[HSE06] tetragonal ordered GaSb0.5P0.5 (space group I-42d): calculated least direct gap = 1.71 eV, calculated band gap with spin-orbit coupling = 1.51 eV
[r2SCANh] monoclinic InNa5Te3 (space group P21/c): calculated least direct gap = 2.62 eV, calculated band gap with spin-orbit coupling = 2.51 eV, density = 3.56 g/cm³, energy above competing phases = 84 meV/atom
[r2SCAN+rVV10] monoclinic Li3SbO6H6F2 (space group C2/m): calculated least direct gap = 4.64 eV
[HSE06] cubic Mg3As2O8 (space group P4332): calculated least direct gap = 5.26 eV, density = 4.16 g/cm³, energy above competing phases = 38 meV/atom
[HSE06] tetragonal ZnSi7P2 (space group I-4m2): calculated least direct gap = 0.85 eV
[HSE06] trigonal InSe (space group P-3m1): calculated least direct gap = 0.98 eV, calculated band gap with spin-orbit coupling = 0.95 eV; vs observed: InSe (phase not stated): band gap 1.26 eV; InSe (rhombohedral, R3m): smallest direct gap 1.35 eV
[HSE06] monoclinic NbCd2HoO6 (space group P21) (remark: 4f levels left out): calculated least direct gap = 4.26 eV, calculated band gap with spin-orbit coupling = 4.26 eV
[HSE06] Sn2La2O7 pyrochlore: calculated least direct gap = 4.48 eV, calculated band gap with spin-orbit coupling = 4.46 eV; vs observed: band gap 4.3 eV (pyrochlore), band gap 4.5 eV (pyrochlore)
[HSE06] orthorhombic AlGaCu2O4 (space group Pbcn): calculated least direct gap = 3.05 eV, density = 5.71 g/cm³, energy above competing phases = 6 meV/atom
[HSE06] rhombohedral TaAlBa2O6 (space group R-3m): calculated least direct gap = 5.09 eV, calculated band gap with spin-orbit coupling = 5.06 eV, density = 7.19 g/cm³, energy above competing phases = 50 meV/atom
[HSE06] monoclinic Cu2La2Se3S (space group P21): calculated least direct gap = 1.72 eV, calculated band gap with spin-orbit coupling = 1.66 eV
[HSE06] tetragonal Ga2FeS4 (space group I-4): calculated least direct gap = 3.06 eV, calculated band gap with spin-orbit coupling = 2.95 eV
[HSE06] orthorhombic Ag2SbAsO6 (space group Imma): calculated least direct gap = 1.60 eV
[HSE06] orthorhombic MoO3 (space group P212121): calculated least direct gap = 3.77 eV; vs observed: MoO3 (orthorhombic alpha-MoO3, Pnma): smallest direct gap 3.2 eV (nanostructure, diffuse reflectance spectroscopy)
[HSE06] BaCdSiSe4 (space group I222): calculated least direct gap = 2.94 eV, calculated band gap with spin-orbit coupling = 2.83 eV
[r²SCAN] hexagonal Co3CsO6 (space group P63/mcm): calculated least direct gap = 0.54 eV
[HSE06] KNaLiTlF6 (space group P21): calculated least direct gap = 5.51 eV, calculated band gap with spin-orbit coupling = 5.49 eV
[HSE06] orthorhombic Zn3SeS2 (space group Imm2): calculated least direct gap = 2.92 eV, calculated band gap with spin-orbit coupling = 2.87 eV
[HSE06] orthorhombic ScYBaO4 (space group Pnma): calculated least direct gap = 4.66 eV, calculated band gap with spin-orbit coupling = 4.65 eV
[HSE06] tetragonal Zn2LiBO4 (space group I-42m): calculated least direct gap = 4.93 eV
[rev-vdW-DF2] L-SbOF (space group Pnma): calculated least direct gap = 3.22 eV
[HSE06] cubic ordered Mg0.25Hg0.75Se (space group P-43m): calculated least direct gap = 0.76 eV, calculated band gap with spin-orbit coupling = 0.64 eV
[HSE06] rhombohedral Au3ZnO4 (space group R-3m): calculated least direct gap = 1.93 eV
[HSE06] monoclinic TiZr2Pb3O12 (space group P2/c): calculated least direct gap = 1.90 eV
[HSE06] triclinic Al4Zn7Cd3Se15 (space group P1): calculated least direct gap = 2.88 eV
[HSE06] GeSiO4 (space group P3121): calculated least direct gap = 6.59 eV, density = 3.39 g/cm³, energy above competing phases = 21 meV/atom
[HSE06] HgSnSCl2 (space group Cmcm): calculated least direct gap = 2.73 eV, calculated band gap with spin-orbit coupling = 2.52 eV
[HSE06] orthorhombic Ta2LaNaO7 (space group Imma): calculated least direct gap = 3.29 eV
[HSE06] monoclinic P4O6 (space group P21/m): calculated least direct gap = 4.89 eV
[HSE06] GdBiO3 (space group R-3): calculated least direct gap = 3.89 eV; vs observed: GdBiO3 (fluorite-type cubic, Fm-3m): band gap 2.25 eV (powder, UV-Vis diffuse reflectance)
[HSE06] rock-salt NaF (space group Fm-3m): calculated least direct gap = 8.64 eV; vs observed: band gap 11.5 eV (approximate)
[r2SCAN+U] orthorhombic FeLuO3 (space group Pnma): calculated least direct gap = 2.74 eV; vs observed: optical gap 2.06 eV (orthorhombic perovskite, powder, direct-transition Tauc fit, UV-vis absorbance)